- Rb5Gd2Sc3O10 [No. 13]: HSE06 calculated least direct gap 4.80 eV, calculated band gap with spin-orbit coupling 4.76 eV
- Rb3B3O7 [No. 2]: HSE06 calculated least direct gap 4.57 eV, density 3.02 g/cm³
- anti-K2NiF4-type Ca4Bi2O: HSE06 calculated least direct gap 1.73 eV, calculated band gap with spin-orbit coupling 0.86 eV
- Na2SnSe2S [No. 12]: HSE06 calculated least direct gap 1.78 eV, calculated band gap with spin-orbit coupling 1.71 eV
- Li4WO5 [No. 79]: HSE06 calculated least direct gap 4.86 eV [expt.: Li4WO5 (P-1): optical gap = 4.12 eV (powder, absorption onset in UV-Vis diffuse reflectance)]
- TlBi4In7S18 [Pm]: HSE06+D3 calculated least direct gap 2.42 eV, density 5.94 g/cm³, energy above competing phases 19 meV/atom
- GdScTeO6 [No. 150]: HSE06 calculated least direct gap 5.20 eV
- Zn4Se3Br2 [I-4m2]: HSE06 calculated least direct gap 2.97 eV
- ZrMo2O8 [C2/c]: HSE06 calculated least direct gap 4.53 eV, calculated band gap with spin-orbit coupling 4.40 eV, density 4.74 g/cm³, energy above competing phases 38 meV/atom [expt.: density = 4.771 g/cm³ (monoclinic, powder, X-ray density, X-ray diffraction)]
- BaBeSiO2F4 [No. 4]: HSE06 calculated least direct gap 7.68 eV
- MgTiSi2Te6 [No. 146]: r2SCAN calculated least direct gap 1.00 eV
- BeHfN2 [No. 156]: HSE06 calculated least direct gap 3.90 eV, calculated band gap with spin-orbit coupling 3.06 eV
- HfZrSe4 [No. 10]: rev-vdW-DF2 calculated least direct gap 0.44 eV
- AgCuMgSiTe3Se [P1]: HSE06 calculated least direct gap 1.83 eV
- HfSn3O8 [Pmma]: HSE06 calculated least direct gap 2.99 eV, calculated band gap with spin-orbit coupling 2.99 eV
- Si9C9F [P-3m1]: HSE06 calculated least direct gap 3.79 eV
- GaCrSiO5 [P-1]: HSE06 calculated least direct gap 4.96 eV
- K4CaSi2S6 [No. 5]: HSE06 calculated least direct gap 4.34 eV, density 2.17 g/cm³, energy above competing phases 10 meV/atom
- Ba2SrUO6 [P21/c]: HSE06 calculated least direct gap 4.28 eV, density 6.68 g/cm³
- K2PaTaO6 [Fm-3m]: HSE06 calculated least direct gap 4.90 eV, calculated band gap with spin-orbit coupling 4.74 eV
- Ca6HfO8 [Fm-3m]: HSE06 calculated least direct gap 5.85 eV, density 4.19 g/cm³, energy above competing phases 3 meV/atom
- Gd3Sc2Al3O12 garnet: HSE06 calculated least direct gap 5.92 eV
- Zr3GeO8 [No. 42]: HSE06 calculated least direct gap 5.52 eV, calculated band gap with spin-orbit coupling 5.35 eV
- NaCuCdGeS4 [No. 82]: HSE06+D3 calculated least direct gap 2.22 eV, calculated band gap with spin-orbit coupling 2.21 eV, density 3.88 g/cm³, energy above competing phases 50 meV/atom